Computed values

PBE+U gives LiCrGe2O6 pyroxene a m_spin(Cr) of 2.42 Bohr magnetons. Measurements on it find an ordered moment of 2.33 μB (for Cr). r2SCAN predicts that Cr5Si3 in I4/mcm has a m_spin(Cr) of 2.35 Bohr magnetons. MS2 predicts that tongbaite (trichromium dicarbide) has a m_spin(Cr) of 1.31 Bohr magnetons and a m_spin(C) of 0.07 Bohr magnetons. PBEsol predicts that hexagonal chromium(I) hydride in P6_3/mmc, #194 has a m_spin(Cr) of 0.00 Bohr magnetons. PBE0 gives Cr23C6 in Fm-3m, #225 a m_spin(Cr) of 3.61 Bohr magnetons. RPBE predicts that chromium heminitride in P-31m, #162 has a m_spin(Cr) of 1.31 Bohr magnetons. r²SCAN+D3 predicts that B20 chromium monosilicide has a m_spin(Cr) of 1.90 Bohr magnetons. AM05 predicts that Sc3CrO6 in R-3 has a m_spin(Cr) of 2.36 Bohr magnetons. r²SCAN+U gives Cr2(SO4)3 in R-3 a m_spin(Cr) of 2.43 Bohr magnetons. PBEsol gives trichromium silicide in Pm-3n, #223 a m_spin(Cr) of 0.00 Bohr magnetons. r²SCAN0 predicts that spinel mercury thiochromite has a m_spin(Cr) of 2.89 Bohr magnetons. Experimentally, HgCr2S4 (Fd-3m) has an ordered moment of 2.7 μB (for Cr, 1.5 K, neutron powder diffraction). BLYP gives MgCr2O4 in Cmcm a m_spin(Cr) of 2.30 Bohr magnetons. Experimentally, MgCr2O4 (phase not stated) has an ordered moment of 2.63 μB (for Cr, 4.2 K).